Simulation summary

## KTlBr2 (No. 164)
SevenNet-l3i5 (machine-learned potential) results
atomic volume: 38.7 Å³ per atom

## SnGe5C2 (P3m1)
optB88-vdW results
atomic volume: 21.2 Å³ per atom

## AgCu2Sb (No. 216)
rev-vdW-DF2 results
atomic volume: 17.5 Å³ per atom

## RbLi4La (No. 191), -1% uniaxial strain along [0001]
MACE-MPA-0 (machine-learned potential) results
remark: doubtful: it relaxed to a cell whose proportions differ from the given one's by over 8%
atomic volume: 36.6 Å³ per atom

## vacancy-ordered double perovskite Rb2WCl6 (No. 225)
SevenNet-l3i5 (machine-learned potential) results
atomic volume: 30.1 Å³ per atom
experiment: volume 27.42 Å³/atom (293 K, diffraction)

## LiNbO2 (P63/mmc), +0.5% biaxial strain in the (11-20) plane
PET-OMat-S (machine-learned potential) results
atomic volume: 9.9 Å³ per atom
experiment: unstrained LiNbO2 (P63/mmc): volume 9.66 Å³/atom (diffraction)

## Ta4N5 (I4/m), -1% biaxial strain in the (110) plane
SevenNet-l3i5 (machine-learned potential) results
atomic volume: 11.3 Å³ per atom

## ScNbO4 (No. 115), at 10 GPa
DFT-PBEsol results
atomic volume: 10.0 Å³ per atom

## SrMgHfTiO6 (F-43m)
SevenNet-0 (machine-learned potential) results
atomic volume: 12.8 Å³ per atom

## Ru2Co2NiSi10 (No. 160)
DFT-PBEsol results
atomic volume: 13.5 Å³ per atom

## ordered Si0.5Sn0.5 (No. 186)
PET-MAD-S 1.6 (machine-learned potential) results
atomic volume: 27.4 Å³ per atom

## ordered Sn0.125Si0.375Ge0.5 (No. 160), -2.25% biaxial strain in the (0001) plane
DFT (LDA) results
atomic volume: 22.1 Å³ per atom

## ordered AlP0.8As0.2 (No. 82)
TPSS results
atomic volume: 21.2 Å³ per atom

## SnSiGeO6 (No. 1)
DFT-PBEsol results
atomic volume: 14.4 Å³ per atom

## alpha-cristobalite SiO2, -1% uniaxial strain along [110]
PET-OMat-S (machine-learned potential) results
atomic volume: 15.1 Å³ per atom
experiment: unstrained SiO2 (P41212): volume 14.27 Å³/atom (296 K, diffraction)

## Co4AlSiO8 (F-43m), -2.4% uniaxial strain along [111]
DFT-PBE results
atomic volume: 9.8 Å³ per atom